First-principles data

Calculations on tetragonal iron digermanide (FeGe2) in I4/mcm with AM05 yield a spin moment of Fe of 1.33 μB. In the lab, it shows an ordered moment of 1.2 μB (for Fe).
Calculations on rock-salt calcium telluride in Fm-3m with MS2 yield an isotropic shear modulus of 25.7 GPa, an isotropic Young's modulus of 63.3 GPa, an isotropic Poisson's ratio of 0.231, an elastic constant C11 of 90.3 GPa, an elastic constant C12 of 13.7 GPa and an elastic constant C13 of 13.7 GPa.
With r2SCAN+rVV10, we obtain for rock-salt YbS in Fm-3m an isotropic shear modulus of 58.0 GPa, an isotropic Young's modulus of 137 GPa, an isotropic Poisson's ratio of 0.181, an elastic constant C11 of 193 GPa, an elastic constant C12 of 10.9 GPa and an elastic constant C13 of 10.9 GPa.
Calculations on orthorhombic titanium oxybromide (TiOBr) in Pmmn with PBE0 yield a lattice constant a of 3.515 Å, a lattice constant b of 3.774 Å and a lattice constant c of 9.477 Å. Experimentally, it has a = 3.487, b = 3.787, c = 8.529 Å (diffraction, on the paper's own axes).
Calculations on tetragonal TlAgTe2 in I-4m2 with BEEF-vdW yield a lattice constant a of 3.626 Å and a lattice constant c of 19.260 Å. In experiments on TlAgTe2 (I-4m2), a = 3.92, c = 15.22 Å (diffraction).
Calculations on bütschliite K2Ca(CO3)2 with revPBE yield an elastic constant C33 of 28.5 GPa, an elastic constant C44 of 9.2 GPa and an elastic constant C66 of 32.7 GPa.
Calculations on monoclinic titanium trisulfide (TiS3) in P2_1/m with HSEsol yield a calculated band gap of 1.0 eV. In experiments on it, the band gap is 1.07 eV (optical absorption).
Calculations on orthorhombic CsSc(SeO3)2 in Pnma with LAK yield an energy of formation of -1.9 eV per atom.
Calculations on orthorhombic calcium metaniobate (CaNb2O6) in Pbcn with PBEsol yield an electronic permittivity of 4.77.
Calculations on anti-NiAs-type chromium monohydride with vdW-DF-cx yield a net moment of 0.0 μB per atom.
With MS2, we obtain for orthorhombic chromium(III) oxychloride (CrOCl) in Pmmn an energy of formation of -1.9 eV per atom. As measured, it has a formation enthalpy of -566.47 kJ/mol (298 K).
Calculations on YAG (YAG) in Ia-3d with MS2 yield a longitudinal speed of sound of 8.54 km/s, a transverse speed of sound of 4.92 km/s and a Debye temperature of 736 K. In the lab, it shows a longitudinal speed of sound of 8.52 km/s (garnet, 298 K, zero-pressure intercept of fit to high-pressure data, sideband fluorescence), a transverse speed of sound of 4.95 km/s and a Debye temperature of 754 K (cubic, single crystal).
Calculations on monoclinic KSb in P2_1/c with revPBE+D3 yield a lattice constant a of 7.078 Å, a lattice constant b of 6.909 Å, a lattice constant c of 13.235 Å and a cell angle β of 115.39 degrees. When KSb (P21/c) is measured, a = 7.156, b = 6.917, c = 13.355 Å (diffraction, on the paper's own axes).
Calculations on Nb in Im-3m with PBE+D3 yield an isotropic shear modulus of 30.2 GPa, an isotropic Young's modulus of 85.8 GPa, an isotropic Poisson's ratio of 0.422, an elastic constant C11 of 265 GPa, an elastic constant C12 of 142 GPa and an elastic constant C13 of 142 GPa. In the lab, it shows a shear modulus of 38 GPa (bcc), a Young's modulus of 105 GPa (bcc, 298 K), a Poisson's ratio of 0.38 (annealed), a C11 of 246 GPa (bcc) and a C12 of 134.5 GPa (bcc).
Calculations on CaMn2O4 in Pbcm with MS2 yield a volume of 11 Å³ per atom. In experiments on CaMn2O4 (Pbcm), the volume is 10.64 Å³/atom (2 K, diffraction).
With PBE0, we obtain for spinel manganese ferrite a calculated least direct gap of 2.37 eV.
Calculations on FeB-type lanthanum monosilicide in Pnma with BLYP yield a volume of 27 Å³ per atom. Experimentally, LaSi (Pnma) has a volume of 25.16 Å³/atom (diffraction).
Calculations on Be2(BO3)(OH) in Pbca with r2SCAN+D3 yield a static permittivity of 5.
Calculations on wolframite InTaO4 in P2/c with BEEF-vdW yield an elastic constant C33 of 278 GPa, an elastic constant C44 of 73.0 GPa and an elastic constant C66 of 59.2 GPa.
Calculations on calcite-type gallium borate with vdW-DF3-opt2 yield a volume of 9 Å³ per atom. As measured, it has a volume of 8.53 Å³/atom (100 K, diffraction).
With BLYP, we obtain for monoclinic potassium hydroxide (KOH) in P2_1/c an energy of formation of -1.4 eV per atom. As measured, KOH (P21/m) has a formation enthalpy of -425 kJ/mol (298 K).
Calculations on L21 Ru2TiGe with HSE06 yield a volume of 14 Å³ per atom.
With revPBE, we obtain for wurtzite CdSe in P63mc an elastic constant C33 of 68.3 GPa, an elastic constant C44 of 12.7 GPa and an elastic constant C66 of 13.8 GPa. As measured, it has a C33 of 84.51 GPa (single crystal, 298 K), a C44 of 13.4 GPa and a C66 of 14.45 GPa (single crystal, 298 K).
Calculations on defect chalcopyrite HgIn2Te4 with r2SCAN yield a volume of 36 Å³ per atom. As measured, HgIn2Te4 (I-4) has a volume of 33.81 Å³/atom (diffraction).